In2GaAlO6 (indium gallium aluminum oxide) (R3); LDA; effective mass of electrons: 0.24 m_0
GeSi2O6 (C2), under uniaxial strain of +1% in the [010] direction; rigid-ion Morse (force field); average volume per atom: 13.9 Å^3/atom
Pb8SSe7 (Amm2), under uniaxial strain of -1% in the [100] direction; GFN1-xTB (tight binding); average volume per atom: 25.7 Å^3/atom
HfTi4Se10 (hafnium titanium selenide) (P-3m1), under biaxial strain of +1.2% in the (0001) plane; PW91; DOS near EF (about ±0.4 eV): 0.292 states/eV per atom
LaAlO3 (lanthanum aluminate) (P63/mmc); PBE; average volume per atom: 13.8 Å^3/atom [observed: LaAlO3 (Pm-3m): volume = 11.11 Å³/atom (diffraction)]
demicheleite-(Br) (BiSBr) (Pnma); GLLB-SC; hole eff. mass (directional harmonic avg.): 0.848 m_0
GeSb2Se4, two-dimensional (2D) nanosheet, uniaxial strain of -1% in the sheet plane, transverse to the shortest primitive vector; r2SCAN; calculated E_gap: 0.31 eV
PbSiGe2 (P3m1); r2SCAN; lowest optical phonon frequency at Γ (imaginary shown as negative): 31.37 1/cm
W2SSe3, two-dimensional (2D) nanosheet; PBEsol (remark: doubtful); effective mass of electrons: 0.45 m_0
LiRuZn2 (Fm-3m); PET-OMAD-S (machine-learned potential); formation energy per atom: -0.09 eV/atom
In3Ga2AlN6 (Cm); PET-OMAD-S (machine-learned potential) (remark: without LO-TO splitting); top zone-centre optical mode: 665 1/cm
Ag3Cu2NiSn2 intermetallic (Pmm2), -2.25% biaxial strain parallel to (001), zero out-of-plane strain; LDA; calculated E_gap: 0.00 eV
Ga2TeSe (Fmmm), under biaxial strain of -0.5% in the (001) plane; WC; calculated E_gap: 0.00 eV [observed: GaTe0.5Se0.5 (alloy, monoclinic, C2/m): band gap = 1.8 eV (nanostructure, photoluminescence)]
2H-WSSe, under biaxial strain of -1% in the (0001) plane; GFN1-xTB (tight binding); hole eff. mass (directional harmonic avg.): 0.752 m_0; energy relative to the unstrained structure: 2.453 meV per atom; ⟨σ∥⟩ (tension positive): -2.272 GPa
SnSb2S2Te2, sheet, +2% biaxial strain in its plane; PBEsol; calculated E_gap: 0.31 eV
InSbSTe2, two-dimensional (2D) nanosheet, keeping the BiSbSTe2 lattice; PBE (remark: doubtful); conduction band minimum below the vacuum level: 5.62 eV
C (carbon), two-dimensional (2D) nanosheet, uniaxial strain of +2% in the sheet plane, transverse to the shortest primitive vector; PET-OMAD-S (machine-learned potential); lowest optical phonon frequency at Γ (imaginary shown as negative): 879.0 1/cm
NaBH8O7 (P-1); PBE+D3(BJ); longest H–X distance (X = first-shell neighbor): 1.003 Å
Ta4GeC3 (P-43m), +1.5% uniaxial strain along [001], other dimensions held; LDA (remark: without LO-TO splitting); top zone-centre optical mode: 685 1/cm
forsterite (magnesium orthosilicate) (Pnma), 7.5 GPa; rigid-ion Morse (force field); average volume per atom: 10.0 Å^3/atom [observed: Mg2SiO4 (Pnma) at ambient pressure: volume = 10.31 Å³/atom (77 K, diffraction)]
BaTiO3 (Amm2); MACE-MPA-0 (machine-learned potential); average volume per atom: 13.5 Å^3/atom [observed: volume = 12.87 Å³/atom (diffraction)]
rock-salt rubidium bromide (Fm-3m), 1 GPa; PW91+SOC; effective mass of electrons: 0.37 m_0
Mg2PbSn2S5 (magnesium lead tin sulfide) (I4/mmm); PET-OMat-S (machine-learned potential); lowest optical phonon frequency at Γ (imaginary shown as negative): -103.8 1/cm
CuInV2O6 (copper indium vanadium oxide) (P4/mmm); PET-OMat-S (machine-learned potential); lowest optical phonon frequency at Γ (imaginary shown as negative): -185.3 1/cm
B2NAs (P-3m1), keeping the B2NP lattice; PBEsol; DOS near EF (about ±0.2 eV): 0.241 states/eV per atom
Pt3In2 (P63/mmc), -0.75% uniaxial strain along [0001]; LAK; average volume per atom: 19.9 Å^3/atom
AlN (aluminum nitride) (P63/mmc); PBE; lowest optical phonon frequency at Γ (imaginary shown as negative): 183.1 1/cm; ε∞ (isotropic average): 5.325; direction-averaged n(0): 2.308; signed birefringence (nε − nω): 0.041 [observed: AlN (P63mc): electronic permittivity = 4.6; AlN (wurtzite, P63mc): refractive index = 2.15 (300 K, infrared)]
LiBF4 (lithium tetrafluoroborate) (P-43m); PBEsol; average volume per atom: 9.9 Å^3/atom [observed: LiBF4 (P3121): volume = 12.67 Å³/atom (200 K, diffraction)]
WMoSi4 (C2/m), +2% biaxial strain in the (001) plane; PBEsol; average volume per atom: 13.7 Å^3/atom
Sn2AsI (R-3m), 3 GPa; vdW-DF-cx; DOS near EF (about ±0.2 eV): 0.140 states/eV per atom
TaSiAs (P4/nmm); PET-OMAD-S (machine-learned potential) (remark: without LO-TO splitting); top zone-centre optical mode: 417 1/cm [observed: TaSiAs (P4/nmm): highest zone-centre phonon = 420 cm⁻¹ (nanostructure, Raman)]
Cd (Fm-3m); PBEsol+SOC; average volume per atom: 21.0 Å^3/atom [observed: Cd (P63/mmc): volume = 21.59 Å³/atom (diffraction)]